Computed values

1. AgSbO3 in Fd-3m: HSE06 calculated minimum direct band gap 2.12 eV; vs expt.: band gap = 2.3 eV (powder, spectroscopic ellipsometry)
2. V2GaSn in P4/mmm: r²SCAN density ρ 7.17 g/cm^3, ΔE vs. competing phases 149 meV atom⁻¹, energy of cohesion 3.93 eV atom⁻¹, N(EF) 0.52 per eV per atom
3. Te₂Se in #186: r2SCAN+rVV10 compression modulus 28 GPa
4. CaMg₂Be₆Al₃N₉ in #173: diffusion Monte Carlo on cohesion (with LDA's fixed nodes, against r2SCAN) DMC correction to the cohesive energy -0.11 eV atom⁻¹
5. HgNiSe2 in P-3m1: r2SCAN+rVV10 density ρ 8.18 g/cm^3, ΔE vs. competing phases 117 meV atom⁻¹, energy of cohesion 2.97 eV atom⁻¹
6. NiMo2N3 in P63/mmc, double counting: fixed, bands: r2scan, kelvin: 600: r2SCAN+DMFT at 600 K with a fixed double counting, paramagnetic Eg (DMFT, paramagnetic) 0.0 eV
7. AgGaNb₂S₅ in #5: r2SCAN+rVV10 formation enthalpy -0.93 eV atom⁻¹
8. Cu₃MoO₆ in #206: r²SCAN largest local moment 0.60 Bohr magnetons, net magnetization 0.00 T, FM stabilisation energy against the most favourable competing order -8 meV per magnetic atom
9. MnGeSbO6 in Pmn21: r2SCAN+U density ρ 5.95 g/cm^3, ΔE vs. competing phases 96 meV atom⁻¹, N(EF) 0.05 per eV per atom
10. (001) NaCa₃Mn₈Si₈ surface in #123: r²SCAN work function φ 2.83 eV
11. Ti₄Cr₂AlSn in #115: PBEsol density ρ 5.88 g/cm^3, ΔE vs. competing phases 177 meV atom⁻¹, N(EF) 0.56 per eV per atom
12. GaSnO₂ in #71: r2SCAN+rVV10 density ρ 5.98 g/cm^3, ΔE vs. competing phases 151 meV atom⁻¹, energy of cohesion 4.61 eV atom⁻¹
13. NiTeO₄ in #30: a study of an altermagnet's splitting in HSE06 (with r2SCAN+U's k-mesh correction) (remark: from a coarse k-mesh) average altermagnetic splitting ⟨ΔE⟩ from HSE06 0.031 eV
14. SrMo₂SnAs₆ in #2: r²SCAN cell volume per atom 21.5 A^3/atom
15. BeB₂O₄ in #11: r²SCAN density ρ 3.15 g/cm^3, ΔE vs. competing phases 33 meV atom⁻¹, energy of cohesion 6.61 eV atom⁻¹
16. (103) CaFe₂Si₂ surface in #139: r²SCAN surface energy per unit area 1.33 J m⁻²
17. CaB₂O₄ in #173: r²SCAN formation enthalpy -2.90 eV atom⁻¹; vs expt.: CaB2O4 (orthorhombic): formation enthalpy = -2077 kJ/mol (298 K)
18. Nb₄Si in #148: r²SCAN density ρ 7.86 g/cm^3, ΔE vs. competing phases 41 meV atom⁻¹, energy of cohesion 6.43 eV atom⁻¹, N(EF) 0.83 per eV per atom; vs expt.: Nb4Si (hexagonal): density = 8.01 g/cm³ (theoretical density)
19. FeIr in I41/amd: r²SCAN formation enthalpy -0.10 eV atom⁻¹
20. Cu₃Nb₂N₃S in #1: r2SCAN+rVV10 net magnetic moment μ 0.00 μB per atom
21. HfTi₂C₃ in #71: r²SCAN net magnetic moment μ 0.00 μB per atom
22. BiNi2AlO6 in P21/c: r2SCAN+U+rVV10 formation enthalpy -1.64 eV atom⁻¹
23. cubic ZrOS: r²SCAN elastic shear modulus 58 GPa, Young modulus 154 GPa
24. In2Ta2O5 in C2/m: r²SCAN net magnetic moment μ 0.00 μB per atom
25. CuSiO₃ in #62: r2SCAN+U formation enthalpy -2.17 eV atom⁻¹
26. Ca₃Cu₈O₁₁ in #10, temperature: 300: PET-OMat, anharmonic (SCPH), on a structure that the potential relaxed and DFT didn't σ^A (300 K, SCPH, MLIP, no zero-point motion) 0.28
27. Ag₂ZnSnS₃ in #4: r2SCAN+rVV10 formation enthalpy -0.45 eV atom⁻¹
28. NaLiGa2Te4 in I-4: a fit to the RPA's screening (on r2SCAN's bands) inverse screening radius 1.09 Å⁻¹
29. PdRu₂O₄ in #46: r²SCAN formation enthalpy -0.70 eV atom⁻¹
30. Bi2Zn2Te5 in Pm: the learned potential PET-MAD, at its own relaxed structure and not DFT's volume after relaxation with a machine learning potential 32.89 A^3/atom, MLIP formation energy (MLIP-relaxed structures) -0.385 eV atom⁻¹, ΔE_MLIP vs. competing phases (all phases MLIP-relaxed) 40 meV atom⁻¹
31. NbCo₂As₃ in #62: r2SCAN+rVV10 cell volume per atom 14.7 A^3/atom
32. Zr₄PtSi₄ in #12: r²SCAN formation enthalpy -1.03 eV atom⁻¹